{"formula": "Cr6SnSi", "sg": "R-3", "xc": "HSEsol", "calculated band gap [eV]": 0.0}
{"formula": "InGaTeS5", "sg": "P1", "xc": "HSE", "calculated lowest direct bandgap [eV]": 2.837, "harmonic mean of the directional hole effective masses [mₑ]": 0.788}
{"formula": "AgTlO2", "sg": "R-3m", "xc": "SevenNet-0 (machine-learned potential)", "remark": "without LO-TO splitting", "maximum zone-center phonon frequency (no LO-TO splitting) [1/cm]": 506}
{"formula": "Ni4AuAl3", "sg": "P4/mmm", "xc": "LAK", "D(E) averaged from about 0.2 eV below to about 0.2 eV above E_F [states/eV per atom]": 0.548}
{"formula": "C10H4O2S4", "sg": "P-1", "xc": "r2SCAN+D3(BJ)", "remark": "doubtful", "m_e* [mₑ]": 2.56}
{"formula": "Pb6S5Se", "sg": "C2/m", "case": "-1.6% uniaxial strain along [100]", "xc": "HSE", "calculated band gap [eV]": 0.7}
{"formula": "CaAc2O4", "sg": "I4/mmm", "xc": "r²SCAN", "m_e* [mₑ]": 0.52}
{"formula": "Li3CoC4", "sg": "Immm", "xc": "r²SCAN", "v_L (polycrystal) [km s⁻¹]": 7.275, "speed of sound (shear waves, polycrystal) [km s⁻¹]": 4.386, "elastic Debye temperature θ_D [K]": 670.2}
{"formula": "HfZr2PdNi3P4", "sg": "Pm", "xc": "r²SCAN", "D(E) averaged from about 0.4 eV below to about 0.4 eV above E_F [states/eV per atom]": 0.294}
{"formula": "Sr3NiBi2O9", "sg": "P-3m1", "xc": "GGA-PBEsol", "D(E) averaged from about 0.4 eV below to about 0.4 eV above E_F [states/eV per atom]": 0.193}
{"formula": "NbTiN", "sg": "P4/nmm", "xc": "r2SCAN+rVV10", "atomic volume [Å³ per atom]": 13}
{"formula": "LuCoAl4", "sg": "Cmcm", "case": "on the lattice of LaCoAl4", "xc": "r²SCAN", "calculated band gap [eV]": 0.0}
{"formula": "CdInGaGeN4", "sg": "I-4", "case": "-2% uniaxial strain along [100]", "xc": "MS0", "harmonic mean of the directional hole effective masses [mₑ]": 0.247, "strain energy E_s [meV per atom]": 2.219, "uniaxial stress σ (positive in tension) [GPa]": -2.522}
{"formula": "SrSiF6", "sg": "R-3", "xc": "r²SCAN", "remark": "doubtful", "harmonic mean of the directional hole effective masses [mₑ]": 8.121}
{"formula": "C6H8O4", "sg": "P1", "case": "at 2 GPa", "xc": "HSE06+D3", "atomic volume [Å³ per atom]": 8, "experiment": "C6H8O4 (P1) at ambient pressure: volume 9.21 Å³/atom (293 K, diffraction)"}
{"formula": "TaV3O8", "sg": "R-3", "xc": "HSE", "heat of formation [eV atom⁻¹]": -2.5}